Calculated properties

| crystal | space group | system | method | remark | result | experimental value |
|---|---|---|---|---|---|---|
| AsP3 | Pm, monoclinic | atomically thin sheet, 2 layers | HSE12 | - | calculated band gap 2.11 eV | - |
| Ca4La2As3O2 | I4/mmm | - | PBEsol | - | volume 22.5 Å³/atom | - |
| GaS (gallium monosulfide) | R-3m, rhombohedral | Cu_Ga, 1 in 14 | r2SCAN+rVV10 | - | calculated widest gap near the Fermi level 1.372 eV; calculated gap between filled and empty levels 0.491 eV | GaS (3-layer polytype, R-3m): band gap 2.55 eV (film, room-temperature photoluminescence) |
| Au12AgZn3 intermetallic | P4/mmm, tetragonal | V_Au^0 (site 3 of 5), 32-atom cell | HSE06 | - | density of states within about 0.4 eV of the Fermi level 0.237 states/eV per atom | - |
| barium scandium gold selenide BaScAuSe3 | P21/m, monoclinic | (010)-oriented surface, 10.2 Å film | HSE06 | - | ionization potential 5.41 eV | - |
| ruthenium silver copper oxide RuAgCuO4 | Imma, orthorhombic | - | PBEsol | - | density of states within about 0.4 eV of the Fermi level 0.607 states/eV per atom; spin polarisation near the Fermi level -1.45 %; largest spin moment on one atom 0.554 μB | - |
| PdHg intermetallic | P213, cubic | (001)-oriented surface, 5.2 Å film | r2SCAN+D3(BJ)-ATM+SOC | - | work function 4.50 eV | - |
| Zn5Se2Te3 | Imm2, orthorhombic | - | LDA | - | hole mass (harmonic mean over directions) 0.381 m_e | - |
| hafnium zirconium tantalum telluride HfZrTa2Te8 | P-3m1, trigonal | Te_i^0, 36-atom cell | rVV10 | doubtful: the cells may differ in a second way, such as a distortion that only some of them made, so their differences needn't come from the stated change | density of states within about 0.4 eV of the Fermi level 0.471 states/eV per atom | - |
| Rb2PdSSe | Imm2, orthorhombic | V_Rb^0, 35-atom cell, from the pure elements | HSE06 | doubtful: it includes the strain energy of another functional's geometry | formation energy 2.76 eV | - |
| Pt4Cu2Al9 intermetallic | P-1, triclinic | Ag_Cu, 1 in 4 | PBEsol | - | density of states within about 0.4 eV of the Fermi level 0.214 states/eV per atom | - |
| WCo4NiSi9 | R3m | - | r2SCAN | - | lattice constant a 3.786 Å; lattice constant c 46.89 Å | - |
| LaAu2AgAl2 intermetallic | P-3m1, trigonal | C_i^0, 24-atom cell | PBEsol | doubtful: it relaxed to a cell whose proportions differ from the given one's by over 8% | density of states within about 0.4 eV of the Fermi level 0.426 states/eV per atom | - |
| TaCo4Cu intermetallic | F-43m, cubic | Cu_Co^0, 24-atom cell, from the pure elements | PET-OMat-S (machine-learned potential) | - | formation energy 0.35 eV | - |
| Mg2CdY3Au2Ag | Amm2, orthorhombic | - | r2SCAN | - | density of states within about 0.4 eV of the Fermi level 0.685 states/eV per atom; energy of mixing from Mg3Y3Au2Ag and Cd3Y3Au2Ag in the P-62m structure -9.077 meV/atom | - |
| delafossite YCuO2 | R-3m | Ti substituting for Y, 1 in 7 | r2SCAN+D3(BJ) | - | net spin moment of the cell 1 μB | - |
| ThZn4 | I4/mmm | Al substituting for Zn (4-fold site), 1 in 20 | r2SCAN+SOC | - | density of states within about 0.4 eV of the Fermi level 0.459 states/eV per atom | - |
| 4H-PbI2 | P63mc | sheet, 4 layers | PBEsol+D3 | - | calculated smallest direct gap 2.242 eV | PbI2 (P63mc): optical gap 2.58 eV (nanostructure, 3 layers, 3 nm, 4 K, exciton photoluminescence peak wavelength) |
| Mg3La3Ir2Au | P31m | neutral Mg interstitial, 27-atom cell, from the pure elements | PET-MAD-S 1.6 (machine-learned potential) | - | formation energy 2.32 eV | - |
| TaO (tantalum(II) oxide) | Pm-3m, cubic | - | r2SCAN | - | formation energy -2.16 eV/atom | - |
| BaRhPdBi2 | P-1 | Sb substituting for Bi (5-fold site), 1 in 12 | r2SCAN | - | density of states within about 0.4 eV of the Fermi level 0.573 states/eV per atom | - |
| zinc cadmium telluride Zn2CdTe3 | Cmc21, orthorhombic | (100)-oriented surface, 13.1 Å film | SG4 | - | electron affinity 3.59 eV | - |
| La5Cu4Zn | P4/mmm | (110) surface, 7.6 Å film | MACE-MPA-0 (machine-learned potential) | - | surface energy 0.72 J/m2 | - |
| CoPtNi3Al3 intermetallic | P4mm, tetragonal | - | r2SCAN | - | density of states within about 0.2 eV of the Fermi level 0.536 states/eV per atom | - |
| Zr2C | - | (001) film, about 9 Å thick | vdW-DF3-opt1 | - | density of states within about 0.2 eV of the Fermi level 0.653 states/eV per atom | - |
| Ag3Cu7 intermetallic | P4/mmm, tetragonal | (101)-oriented surface, 11.2 Å film | LDA | - | work function 4.72 eV | - |
| NbCuAl2 intermetallic | P4/mmm, tetragonal | Co_Cu, 1 in 8 | optB88-vdW | - | density of states within about 0.4 eV of the Fermi level 0.374 states/eV per atom; spin polarisation near the Fermi level -14.32 %; net spin moment of the cell 1.339 μB; largest spin moment on one atom 1.008 μB | - |
| Zr2CoNiBi2 | P-4m2 | - | r2SCAN | - | bulk modulus 123 GPa | - |
| WPtCu intermetallic | P4/nmm, tetragonal | (100)-oriented surface, 6.9 Å film | LDA | - | work function 5.01 eV | - |
| sodium chromium oxide Na3CrO4 | I-42m, tetragonal | (100)-oriented surface, 7.5 Å film | PBEsol+DMFT | - | largest lasting moment of a d shell in the paramagnet 1.836 μB; largest instantaneous moment of a d shell 2.234 μB | - |
| barium strontium iridium oxide BaSr3Ir2O8 | Amm2, orthorhombic | - | PBEsol | doubtful: the cell and its end members may not have kept one structure | energy of mixing from Ba2IrO4 and Sr2IrO4 in the I4/mmm structure 4.426 meV/atom | - |
| Ti10Ge3Si3 | Amm2, orthorhombic | V_Ti^0 (next to 2 Ge, 3 Si and 10 Ti), 32-atom cell | vdW-DF-cx | - | density of states within about 0.4 eV of the Fermi level 0.727 states/eV per atom | - |